MoTaS3Se in P3m1, on the lattice of MoReS3Se / r²SCAN+rVV10 / density of states N(E) averaged over approximately E_F ± 0.2 eV 0.388 states/eV per atom
In2 O1 in Pn-3m / PBE / crystallographic density D_x 6.079 g/cm³ / mean NN distance 2.217 Å / unit-cell edge length a 5.120 Å / avg. NN distance at the In site (2 neighbors) 2.217 Å [observed: In2 O1 (phase not stated): density 6.99 g/cm³]
rock-salt KCl in Fm-3m, -3.6% biaxial strain in the (001) plane / PBE+D3(BJ) / total energy per atom referenced to zero strain 14.90 meV atom⁻¹ / ⟨σ_∥⟩ (tension positive) -2.376 GPa
Ta3Cr3N4 in P4mm, on the lattice of Ta3W3N4 / LAK / density of states N(E) averaged over approximately E_F ± 0.2 eV 0.287 states/eV per atom / electron spin polarization in an energy window around E_F -7.06 % / largest atomic spin magnetic moment 3.285 Bohr magnetons
LiLaTi2O6 in I-42m, at 4.5 GPa / PET-OMat-S (machine-learned potential) / mean atomic volume 11.2 Å³/atom
Co2 Ni1 Si6 in P-3m1, pressure: 5 GPa / PBEsol / density of states N(E) averaged over approximately E_F ± 0.2 eV 0.230 states/eV per atom
Ag1 Al2 Cl8 Cu1 in P-4 / SevenNet-l3i5 (machine-learned potential) / mean atomic volume 28.6 Å³/atom
BaPd2P2 in P4/mmm / PBEsol / ΔE_f -0.86 eV/atom
Cs2HfS3 in P21/m, -0.75% uniaxial strain along [001] / PBEsol / effective mass of electrons 0.70 m_e
Al1 Lu1 N2 in I4_1/amd / revPBE (remark: doubtful: it includes the strain energy of another functional's geometry) / ΔE_f -1.08 eV/atom
Al4 Ga1 In2 P7 in Imm2, +0.5% (001) biaxial strain / PBE / maximum distance from In to its first-shell neighbors 2.568 Å / out-of-plane strain ε_⊥ for the (001) orientation -0.489 %
wurtzite SiC, under uniaxial strain of -1.5% in the [11-20] direction / PBEsol (remark: without LO-TO splitting) / highest phonon wavenumber at q = 0 (without LO–TO splitting) 831 cm-1 [observed: unstrained SiC (3C (zinc blende), F-43m): highest zone-centre phonon 797.5 cm⁻¹ (292 K, FTIR reflectance)]
GaB2As3 in P3m1, on the lattice of AlB2As3 / r2SCAN / bulk modulus K 104 GPa
bcc Bi / PBE / crystallographic density D_x 10.94 g/cm³ / mean NN distance 3.454 Å / unit-cell edge length a 3.988 Å / shortest Bi–X distance (X any atom) 3.454 Å [observed: Bi (rhombohedral, R-3m): density 9.8 g/cm³ (298 K)]
S1 Se1 Sn1, 2D form, with the lattice vectors of MoSSe / r2SCAN (remark: doubtful) / electron work function 5.50 eV
Mo7 N8 W1 in P2/m, +3% [100] uniaxial strain, lateral dimensions fixed / PBE / mean NN distance 2.180 Å / shortest N–neighbor distance in the first coordination shell 2.160 Å / maximum distance from N to its first-shell neighbors 2.249 Å